First-principles data

Formula & Space group & System & Method & Remark & Result & measured \\
\hline
Sb$_2$Se$_2$Te & #160 & uniaxial strain ε = -1% along [0001] & r2SCAN+D3(BJ) & - & volume 28.7 Å³ per atom & unstrained Sb2Se2Te (R3m): volume 28.79 Å³/atom (diffraction) \\
C$_2$N$_2$Na$_2$OS & #6 & - & MACE-MPA-0+D3(BJ) (machine-learned potential) & - & volume 17.8 Å³ per atom & - \\
CdMgSe$_2$ & #160 & uniaxial strain ε = -1.2% along [0001] & B3LYP & - & computed band gap 2.65 eV & - \\
FeSi & #221 & - & PBEsol & doubtful & mean Fermi velocity 1.666 10⁵ m/s & - \\